Calculated properties

## monoclinic Au$_{4}$Ca$_{2}$Ba$_{2}$AsP$_{3}$ in Cm
PET-OMAD-S (machine-learned potential) results
volume per atom: 22.9 Å³ per atom

## MgRu2Ge2 in I4/mmm
N12 results
volume per atom: 16.6 Å³ per atom

## tetragonal B$_{4}$NAs$_{2}$Bi in I$\bar{4}$
r²SCAN+SOC results
volume per atom: 12.8 Å³ per atom

## 3R-InSe, 3 GPa
LDA results
volume per atom: 25.9 Å³ per atom

## SrGaPO in P3m1
PBEsol results
volume per atom: 19.3 Å³ per atom

## tetragonal Fr$_{2}$SnCl$_{4}$ (francium tin chloride) in I4/mmm
BLYP+SOC results
volume per atom: 43.4 Å³ per atom

## tetragonal MgCdZn$_{2}$S$_{4}$ (magnesium cadmium zinc sulfide) in P$\bar{4}$2m, -2% (001) biaxial strain
PBEsol results
volume per atom: 21.0 Å³ per atom

## body-centered tetragonal In
PET-OMat-S (machine-learned potential) results
volume per atom: 27.5 Å³ per atom
experiment: volume = 26.02 Å³/atom (diffraction)

## tetragonal Cu$_{2}$HgO$_{4}$ (copper mercury oxide) in I4$_{1}$/amd
r²SCAN+D4 results
volume per atom: 12.2 Å³ per atom

## BaZnTe2O7 in #40, biaxially strained by -3% in the (001) plane
HSE06 results
volume per atom: 13.6 Å³ per atom
experiment: unstrained BaZnTe2O7 (Ama2): volume = 14.12 Å³/atom (296 K, diffraction)

## cubic CoPtSi (cobalt platinum silicide) in F$\bar{4}$3m
PBEsol results
volume per atom: 13.5 Å³ per atom

## GaP in P63/mmc, at 2 GPa
r2SCAN results
volume per atom: 16.6 Å³ per atom
experiment: GaP (F-43m) at ambient pressure: volume = 20.24 Å³/atom (diffraction)